{"compound": "In5SnBi3Te", "space_group": "P1", "method": "MACE-MPA-0+D3(BJ) (machine-learned potential)", "heat of formation [eV atom⁻¹]": 0.03}
{"compound": "Ru₂LaSi₂N", "space_group": "No. 139", "method": "PET-OMat-S (machine-learned potential)", "stiffness matrix element C44 [GPa]": 53.71, "polycrystalline Poisson's ratio ν (Hill average)": 0.349, "longitudinal sound velocity vl (polycrystalline) [km/s]": 5.841, "vt (polycrystal) [km/s]": 2.810, "Debye characteristic temperature from elastic data [K]": 371.4}
{"compound": "Ti₂BaO₅", "space_group": "No. 59", "method": "PBEsol", "remark": "without LO-TO splitting", "top zone-centre optical mode [cm-1]": 892, "measured": "Ti2BaO5 (C2): highest zone-centre phonon 881.5 cm⁻¹ (confocal Raman)"}
{"compound": "B2 PdMn", "space_group": "No. 221", "system": "-2.4% biaxial strain in the (001) plane", "method": "r2SCAN", "remark": "not the ground state", "lowest optical-branch frequency at the BZ center (negative for an imaginary mode) [cm-1]": 195.7}
{"compound": "ScLi₂CsBr₆", "space_group": "No. 148", "method": "PBEsol", "average volume per atom [Å³ per atom]": 33.0}
{"compound": "Pd₃NbTa", "space_group": "No. 63", "system": "on the lattice of TaNbAu3", "method": "AM05", "calculated band gap Eg [eV]": 0.00}
{"compound": "Sn₂NiSrSi", "space_group": "No. 107", "method": "PET-OMat-S (machine-learned potential)", "lowest optical-branch frequency at the BZ center (negative for an imaginary mode) [cm-1]": 92.66}
{"compound": "Ga₂ZnCu₃", "space_group": "No. 123", "system": "on the lattice of Ir3ZnGa2", "method": "LDA", "calculated band gap Eg [eV]": 0.00}